Simulation summary

DFT-r2SCAN run on Hf2YCaN4 in No. 74 finished: theoretical density = 8.74 g/cm^3, signed distance to the hull of all other phases (positive above) = -4 meV atom⁻¹, cohesive energy E_c = 6.66 eV/atom, Fermi-level density of states = 0.14 per eV per atom
r2SCAN, at 300 K with vibrations run on AlTaO4 in I41md finished: phonon-corrected volume V at 300 K from the r2SCAN meta-GGA = 10.40 Å^3/atom; vs experiment: AlTaO4 (C2/m): volume 11.73 Å³/atom (diffraction)
HSE06+D3 run on GaInSe2 in No. 186 finished: calculated VBM–CBM gap = 1.29 eV
r2SCAN+rVV10 run on Al2CdSiN4 in No. 36 finished: largest eigenvalue of κ_lat (r2SCAN, phonon BTE, T = 300 K) = 64.70 W m⁻¹ K⁻¹
TASK run on SiN2 in No. 187 finished: calculated VBM–CBM gap = 1.76 eV
DFT-r2SCAN run on Ba2Pd2Au in Cmcm finished: net magnetization = 0.00 μ_B/atom
DFT-r2SCAN run on V4CP3 in P-3m1 finished: largest local moment = 1.13 μB, saturation magnetization = 0.00 T, magnitude of the spin polarisation of the Fermi-level density of states = 0.00 %, energy advantage of parallel spin alignment over the best alternative arrangement = -41.2 meV per magnetic atom
DFT-r2SCAN run on GaCu3S4 in No. 38 finished: theoretical density = 4.50 g/cm^3, cohesive energy E_c = 3.81 eV/atom, Fermi-level density of states = 0.521 per eV per atom
r2SCAN+rVV10 run on Ga2CdHg3Mg2Cu2Te10 in No. 5, temperature: 300 finished: largest eigenvalue of κ_lat (r2SCAN, phonon BTE, T = 300 K) = 0.87 W m⁻¹ K⁻¹, κ_L (avg., isotopically pure, 300 K, r2SCAN-BTE) = 0.69 W m⁻¹ K⁻¹, relative weight of four-phonon processes in the scattering of heat-conducting phonons at 300 K from r2SCAN with van der Waals interactions = 35 %, thermal-conductivity-weighted median phonon mean free path at 300 K from r2SCAN BTE calculations = 6.3 nm, phononic thermal conductivity κ_ph parallel to the crystallographic a axis at 300 K from the BTE at the r2SCAN level = 0.79 W m⁻¹ K⁻¹, κ_lat,b (300 K, BTE, r2SCAN) = 0.35 W m⁻¹ K⁻¹
DFT-HSE06 run on IrAuAg2S4 in No. 55 finished: calculated direct gap E_g^dir = 1.66 eV, theoretical density = 7.63 g/cm^3
DFT-r2SCAN run on Y2Lu2C3 in No. 199 finished: theoretical density = 8.02 g/cm^3, signed distance to the hull of all other phases (positive above) = 37 meV atom⁻¹, cohesive energy E_c = 6.11 eV/atom
r2SCAN+rVV10 run on Ta3C2 in No. 166 finished: volume = 12.6 Å^3/atom
G₀W₀@r2SCAN run on Ba2BiHgO6 in Fm-3m finished: G0W0 band narrowing at the Fermi level (r2SCAN starting point) = -16 %, occupied bandwidth from G₀W₀ on top of r²SCAN = 7.19 eV, G_0W_0(r²SCAN) QP spectral weight Z at the Fermi energy = 0.63
r2SCAN+rVV10 run on Bi3SbS6 in No. 4 finished: volume = 25.6 Å^3/atom
Boltzmann equation in r2SCAN+U run on CmVO4 in No. 14, temperature: 300 (remark: without scattering by spins) finished: mean phonon thermal conductivity κ_ph at 300 K calculated using r2SCAN with a Hubbard U correction = 2.13 W m⁻¹ K⁻¹, r2SCAN+U BTE phonon thermal conductivity κ_ph in the direction of poorest heat conduction at 300 K = 1.94 W m⁻¹ K⁻¹, κ_L,max/κ_L,min at 300 K from the r²SCAN+U phonon BTE = 1.24
r2SCAN+rVV10 run on Be3Ni2Zr in No. 191, (30-31) face finished: surface energy σ = 2.78 J/m2